First-principles data

According to PBE+U, Li8VO5F (space group P63, #173) has a magnetic moment of 0.13 μB per atom.

At the r²SCAN+rVV10 level, FePtPdNi (space group P2/m, #10) (+3% uniaxial strain along [100]) shows a magnetic moment of 1.20 μB per atom.

At the DFT-PBEsol level, CrTaC2 (space group P4/mmm) shows a magnetic moment of 0.49 μB per atom.

According to DFT (r2SCAN), Zr4VCr2N7 (space group C2/m, #12) has a magnetic moment of 0.56 μB per atom.

At the DFT-PBE level, MgEr (space group Pm-3m) shows a magnetic moment of 1.28 μB per atom.

At the PBE+U level, MnAl2Te4 (space group I-42m, #121) shows a magnetic moment of 0.00 μB per atom.

According to LDA (VWN), CeAg2Ge2 (space group I4/mmm) has a magnetic moment of 0.16 μB per atom. In experiments on it, the saturation moment per atom is 0.32 μB (in a saturating field, along a, 2 K, SQUID magnetisation at 70 kOe along [100]).

According to WC, Co2Pt2PdNi (space group C2/m, #12) (+0.5% biaxial strain in the (001) plane) has a magnetic moment of 0.93 μB per atom.

According to PBE+rVV10L+U, ilmenite-type MnNiO3 (space group R-3) (-0.8% biaxial strain in the (0001) plane) has a magnetic moment of 0.20 μB per atom. In experiments on unstrained MnNiO3 (R-3), the saturation moment per atom is 0.152 μB (0 K).

According to DFT (r2SCAN), brownmillerite Sr2MnAlO5 has a magnetic moment of 0.44 μB per atom.

At the DFT (r2SCAN) level, Fe7Co (space group P2/m, #10) shows a magnetic moment of 2.47 μB per atom.

According to DFT-PBE, Ta3V3Ga5 (space group P63/mmc, #194) has a magnetic moment of 0.00 μB per atom.

According to revPBE, CrTiCN (space group Cm, #8) (+2.4% uniaxial strain along [010]) has a magnetic moment of 0.00 μB per atom.

According to DFT-PBE, goethite (HFeO2) (+1.5% uniaxial strain along [100], other dimensions held) has a magnetic moment of 0.00 μB per atom.

At the RPBE level, AuNiO2 (space group P63/mmc, #194) shows a magnetic moment of 0.25 μB per atom.

According to DFT-PBEsol, RuRhCo2 (space group Cm, #8) (+1% biaxial strain in the (010) plane) has a magnetic moment of 0.79 μB per atom.

At the DFT (r2SCAN) level, MoVS2Se2 (space group P-6m2, #187) (on the lattice of MoReS2Se2) shows a magnetic moment of 0.17 μB per atom.

According to DFT (LDA), WVS4 (space group P-6m2, #187) has a magnetic moment of 0.00 μB per atom.

At the PBE+U level, Pb2CoAs2O8 (space group C2/m, #12) shows a magnetic moment of 0.00 μB per atom.

According to DFT (r2SCAN), iron antimonate (space group I41md, #109) has a magnetic moment of 0.00 μB per atom.

According to DFT-PBE, CaTiCd4Sb4 (space group P2/m, #10) (+2.4% uniaxial strain along [010], other dimensions held) has a magnetic moment of 0.18 μB per atom.

According to hybrid DFT (HSE06), MnS2 (space group Pa-3) (-2.25% uniaxial strain along [111], other dimensions held) has a magnetic moment of 0.33 μB per atom.

At the r²SCAN+rVV10 level, MnFe6Pt (space group P4/mmm, #123) shows a magnetic moment of 2.52 μB per atom.

According to DFT-PBEsol, iron palladium (space group R-3m, #166) (at 3 GPa) has a magnetic moment of 1.58 μB per atom. As measured, FePd (alloy, Fm-3m) at ambient pressure has a saturation moment per atom of 1.685 μB (magnetic induction).